Simulation summary

Task: estimate the PET-OMat-S (machine-learned potential) result for HfGeO4 [I41/amd].
Answer: volume 11.8 Å³ per atom
When HfGeO4 (I41/a) is measured, the volume is 10.34 Å³/atom (diffraction).

Q: What does r2SCAN meta-GGA give for MgCd2HgTe4 [#111] (at 4 GPa)?
A: The volume is 32.1 Å³ per atom.

Task: estimate the r2SCAN meta-GGA result for CdHgZn2S4 [#8].
Answer: volume 22.5 Å³ per atom

Q: What does HISS give for BaAuSn3 [#107]?
A: The volume is 28.2 Å³ per atom.
When it is measured, the volume is 27.75 Å³/atom (293 K, diffraction).

Task: estimate the rev-vdW-DF2 result for CsC2 [I4/mmm].
Answer: volume 28.5 Å³ per atom

Q: What does DFT (PBEsol) give for SrBi2Se6 [P-31m]?
A: The volume is 30.6 Å³ per atom.

Q: What does r2SCAN+rVV10 give for Mn2AlGe [I4mm] (-1% uniaxial strain along [110])?
A: The volume is 13.1 Å³ per atom.

Task: estimate the r2SCAN+D4 result for Cs5AuO2Se [#123].
Answer: volume 37.1 Å³ per atom

Task: estimate the DFT-LDA result for ZnHgTi2O6 [#146].
Answer: volume 10.8 Å³ per atom

Task: estimate the DFT (PBEsol) result for SrCd2PbTeSe3 [#6].
Answer: volume 30.9 Å³ per atom

Q: What does HSE12 give for Pd5In2Cu [I4/mmm]?
A: The volume is 15.7 Å³ per atom.

Q: What does PET-MAD-S 1.6 (machine-learned potential) give for half-Heusler LiZnAs [F-43m]?
A: The volume is 17.1 Å³ per atom.

Task: estimate the DFT (PBEsol) result for pyrite IrO2.
Answer: volume 9.6 Å³ per atom
When IrO2 (P42/mnm) is measured, the volume is 10.68 Å³/atom (diffraction).

Q: What does HSE06 hybrid DFT give for LiPF6 [#225]?
A: The volume is 12.2 Å³ per atom.

Task: estimate the DFT (PBEsol) result for CaC2-III [C2/m].
Answer: volume 15.6 Å³ per atom
In experiments on CaC2 (P-1), the volume is 16.32 Å³/atom (diffraction).

Q: What does SevenNet-l3i5 (machine-learned potential) give for Ti2Se [#194]?
A: The volume is 17.6 Å³ per atom.
Experiment gives Ti2Se (Pnnm) a volume of 16.46 Å³/atom (diffraction).

Task: estimate the PET-OMat-S (machine-learned potential) result for NiSn [#194].
Answer: volume 17.4 Å³ per atom
Experiment gives it a volume of 18.18 Å³/atom (diffraction).

Task: estimate the r2SCAN+D3(BJ) result for K3NaS4O10 [#6].
Answer: volume 15.9 Å³ per atom

Q: What does vdW-DF give for HfAg2In [#10]?
A: The volume is 21.4 Å³ per atom.

Q: What does DFT (PBEsol) give for K2CdSnS4 [I-42m] (at 4.5 GPa)?
A: The volume is 21.8 Å³ per atom.

Task: estimate the r2SCAN+SOC result for ZrCu2Al [#194].
Answer: volume 15.3 Å³ per atom

Q: What does HSE06 hybrid DFT give for CaGeIn4O8 [#160]?
A: The volume is 13.9 Å³ per atom.

Task: estimate the AM05 result for Ba2Ca4HfO8 [#139].
Answer: volume 16.8 Å³ per atom

Q: What does DFT (PBEsol) give for HgP2 [#33] (+1.5% strain applied along the [001] axis)?
A: The volume is 22.7 Å³ per atom.